Calculated properties

Compound & Space group & Method & Result & experiment \\
\hline
orthorhombic BiB$_3$O$_6$ & C222$_1$ & HSE06 & computed least direct gap 5.35 eV; density 4.48 g/cm³; energy above competing phases 32 meV/atom & BiB3O6 (C2): density = 4.8969 g/cm³ (single crystal) \\
rhombohedral CdInSbTe & R3m & HSE06 & computed least direct gap 0.73 eV & - \\
CuNi4O5 & C2/m & r2SCAN+U & computed least direct gap 1.23 eV & - \\
KNaCaSiS4 & P21 & HSE06 & computed least direct gap 4.17 eV; density 2.20 g/cm³; energy above competing phases 42 meV/atom & - \\
rhombohedral Zn$_2$Sn$_3$Te$_5$ & R3m & HSE06+D3 & computed least direct gap 0.61 eV; density 6.28 g/cm³; energy above competing phases 39 meV/atom & - \\
rhombohedral NF$_3$·3HF & R$\bar{3}$ & HSE06 & computed least direct gap 9.50 eV & - \\
Sc6Ti2O13 & Amm2 & LDA & computed least direct gap 2.87 eV & - \\
monoclinic CuGaOS & P2$_1$/c & HSE06 & computed least direct gap 1.50 eV & - \\
tetragonal MgGa$_2$GeN$_4$ & I$\bar{4}$2m & HSE06 & computed least direct gap 3.43 eV & - \\
hexagonal MgO & P6$_3$/mmc & HSE06 & computed least direct gap 6.21 eV & MgO (Fm-3m): band gap = 7.83 eV \\
orthorhombic PbLuCuSe$_2$S & Pnma & HSE06 & computed least direct gap 2.24 eV; computed band gap with spin-orbit coupling 1.67 eV; density 7.54 g/cm³; energy above competing phases 23 meV/atom & - \\
rhombohedral Rb$_4$Pt$_3$S$_5$ & R3c & HSE06 & computed least direct gap 2.72 eV & - \\
hexagonal AlSe & P6$_3$/mmc & r2SCAN+rVV10 & computed least direct gap 2.66 eV; computed band gap with spin-orbit coupling 1.41 eV & - \\
orthorhombic BaCdZnSb$_2$ & Pnma & HSE06+D3 & computed least direct gap 0.43 eV & - \\
trigonal SiBCP & P3m1 & HSE06 & computed least direct gap 3.44 eV; density 3.05 g/cm³; energy above competing phases 132 meV/atom & - \\
brookite (TiO$_2$) & - & HSE06+D3 & computed least direct gap 3.90 eV; density 4.25 g/cm³; energy above competing phases -139 meV/atom & band gap = 3.0 eV (brookite), density = 4.17 g/cm³ (brookite, theoretical density) \\
AlSi2C2N & P3m1 & HSE06 & computed least direct gap 4.03 eV; density 3.24 g/cm³; energy above competing phases 41 meV/atom & - \\
tetragonal BaCd(O$_2$)$_2$ & I4$_1$/a & r2SCANh & computed least direct gap 2.78 eV; density 5.29 g/cm³; energy above competing phases 517 meV/atom & - \\
monoclinic Ba$_3$AlN$_3$ & P2$_1$/c & HSE06 & computed least direct gap 2.23 eV & - \\
Lu3Cu3Sb4 & I-43d & HSE06 & computed least direct gap 0.82 eV & - \\
V2O5 & P21/c & r2SCANh & computed least direct gap 2.96 eV; density 3.22 g/cm³; energy above competing phases 8 meV/atom & V2O5 (Pmmn): smallest direct gap = 2.3 eV (powder, diffuse reflectance); V2O5 (α, Pmmn): density = 3.4 g/cm³ \\
monoclinic Na$_4$MgAlAs$_3$ & P2$_1$/c & HSE06 & computed least direct gap 1.81 eV & - \\
tetragonal ordered In$_{0.25}$Ga$_{0.75}$N & I$\bar{4}$2m & r2SCAN & computed least direct gap 1.36 eV & In0.25Ga0.75N (alloy, wurtzite, P63mc): band gap = 2.71 eV (film, spectroscopic ellipsometry) \\
tetragonal Pb$_2$MoO$_4$ & P$\bar{4}$ & r2SCAN & computed least direct gap 0.78 eV; computed band gap with spin-orbit coupling 0.66 eV & - \\
tetragonal Nb$_2$Co$_2$InBi & I$\bar{4}$2d & HSE06 & computed least direct gap 1.07 eV & - \\
rhombohedral LaBi$_3$Ge$_3$Se$_3$S$_9$ & R3c & HSE06 & computed least direct gap 2.11 eV & - \\
rhombohedral Ag$_3$Au$_3$Sn$_{10}$P$_{12}$ & R3m & HSE06 & computed least direct gap 0.94 eV & - \\
CuAu-ordered Ga$_{0.5}$Al$_{0.5}$N & - & HSE06 & computed least direct gap 4.18 eV; computed band gap with spin-orbit coupling 4.17 eV; density 4.76 g/cm³; energy above competing phases 19 meV/atom & - \\
trigonal MgSi$_7$C$_7$ & P3m1 & HSE06 & computed least direct gap 3.88 eV; density 3.19 g/cm³; energy above competing phases 36 meV/atom & - \\
cubic La$_3$Ga$_5$O$_{12}$ & Ia$\bar{3}$d & HSE06 & computed least direct gap 4.77 eV; density 6.28 g/cm³; energy above competing phases -10 meV/atom & - \\
rhombohedral ZrSnN$_2$ & R3m & HSE06 & computed least direct gap 2.50 eV; density 5.94 g/cm³ & - \\
MgS & F-43m & HSEsol & computed least direct gap 4.45 eV; density 2.09 g/cm³; energy above competing phases 64 meV/atom & MgS (NaCl type, Fm-3m): density = 2.66 g/cm³ \\